First-principles data

trigonal ordered MgS0.5Se0.25Te0.25 (P3m1, trigonal), neutral selenium antisite on the tellurium site, cell size N_atoms = 32 | HSE06+D3(BJ) | calculated widest band gap in the vicinity of the Fermi level: 2.364 eV | calculated energy gap between occupied and unoccupied states: 2.364 eV
Al6C3N2 (R-3m) | HSE06 hybrid DFT (remark: doubtful) | calculated widest band gap in the vicinity of the Fermi level: 0.242 eV
orthorhombic ordered Ba0.5Sr0.5TiO3 (Amm2, orthorhombic), oxygen-site nitrogen (site 3 of 3), with 8.33% nitrogen | PBE0 | calculated widest band gap in the vicinity of the Fermi level: 1.681 eV | net magnetic moment of the simulation cell (spin only): 1 μB | maximum spin magnetic moment on a single atom: 0.579 μB; vs measured: Ba0.5Sr0.5TiO3 (alloy, Pm-3m): optical gap 3.96 eV (film)
Pb2SnS2Se (P3m1), neutral Pb vacancy (next to 6 S), under +1% of biaxial strain in the (0001) plane, 24-atom cell | HSE06@PBE | calculated widest band gap in the vicinity of the Fermi level: 0.699 eV | calculated energy gap between occupied and unoccupied states: 0.699 eV
tetragonal ordered Li6W0.5Mo0.5N4 (P-4m2, tetragonal), neutral nitrogen vacancy (next to 6 Li and 1 Mo), cell size N_atoms = 44 | HSE06@PBE | calculated widest band gap in the vicinity of the Fermi level: 1.493 eV | calculated energy gap between occupied and unoccupied states: 0.817 eV | net magnetic moment of the simulation cell (spin only): 1 μB | maximum spin magnetic moment on a single atom: 0.343 μB
rhombohedral hafnium nitride chloride (R-3m, rhombohedral), +1.6% biaxial strain in the (0001) plane, indexed on the ordered cell | PBE+rVV10L | calculated widest band gap in the vicinity of the Fermi level: 2.173 eV | calculated energy gap between occupied and unoccupied states: 2.173 eV; vs measured: unstrained HfNCl (β, R-3m): band gap 3.5 eV (indirect, approximate)
SnSiS2Se2 (C2), Cl substituting for Se, 25% Cl | HSE06 hybrid DFT | calculated widest band gap in the vicinity of the Fermi level: 0.883 eV | calculated energy gap between occupied and unoccupied states: 0.814 eV | net magnetic moment of the simulation cell (spin only): 1 μB | maximum spin magnetic moment on a single atom: 0.168 μB
nitratine (sodium nitrate) | DFT-LDA | calculated widest band gap in the vicinity of the Fermi level: 2.927 eV | calculated energy gap between occupied and unoccupied states: 2.927 eV
CuAu-ordered Ga0.5Al0.5As (P-4m2, tetragonal) | PBE+D3(BJ) | calculated widest band gap in the vicinity of the Fermi level: 1.030 eV | calculated energy gap between occupied and unoccupied states: 1.030 eV
orthorhombic Pb3ZrTi2O9 (Cmm2, orthorhombic), neutral oxygen vacancy (next to 1 Ti), cell size N_atoms = 30 | DFT (PBE) | calculated widest band gap in the vicinity of the Fermi level: 1.344 eV | calculated energy gap between occupied and unoccupied states: 0.619 eV
monoclinic ordered Cd0.75Zn0.25S0.5Se0.5 (Pm, monoclinic), cadmium-site indium (site 3 of 3), +1.2% biaxial strain in the (001) plane (indexed on the ordered cell), 16.7% In doping | DFT (PBEsol) | calculated widest band gap in the vicinity of the Fermi level: 0.394 eV | calculated energy gap between occupied and unoccupied states: 0.000 eV
rhombohedral boron subarsenide (R-3m, rhombohedral) | DFT-LDA | calculated widest band gap in the vicinity of the Fermi level: 2.663 eV | calculated energy gap between occupied and unoccupied states: 2.663 eV; vs measured: band gap 3.47 eV (0 K, photoluminescence at 8-294 K)